* Na4Tl4As3P (space group P1, No. 1): PET-OMAD-S (machine-learned potential) compression modulus 25 GPa
* Ca2Al2SiGeO8F2 (space group C2): HSE06 compression modulus 129 GPa
* Fe3Al3Si (space group R-3m, No. 166): HSE06 compression modulus 189 GPa
* Ir7Pd2 (space group P-31m, No. 162): PET-OMat-S (machine-learned potential) compression modulus 286 GPa
* SrCaCuO2F2 (space group Cmcm, No. 63), using the SrPbCuO2F2 cell parameters: SevenNet-0 (machine-learned potential) compression modulus 64 GPa
* Fe2PdNi9 (space group P4/mmm, No. 123): EAM (force field) compression modulus 159 GPa
* cobalt metal (space group Fm-3m, No. 225): vdW-DF-cx compression modulus 232 GPa; vs experimental value: bulk modulus = 182 GPa (300 K)
* Ru2CoAl4 (space group P4/mmm, No. 123): r2SCAN compression modulus 172 GPa
* Hf4Ru3Zn (space group P4/mmm, No. 123), using the Hf4Fe3Zn cell parameters: SevenNet-l3i5 (machine-learned potential) compression modulus 219 GPa
* MnCoPt6Ni (space group Fmm2): PET-OMat-S (machine-learned potential) compression modulus 148 GPa
* Rh4Sb4SeS3 (space group R3): SevenNet-0 (machine-learned potential) compression modulus 113 GPa
* Li3YAs2 (space group P-3m1, No. 164): PBEsol compression modulus 58 GPa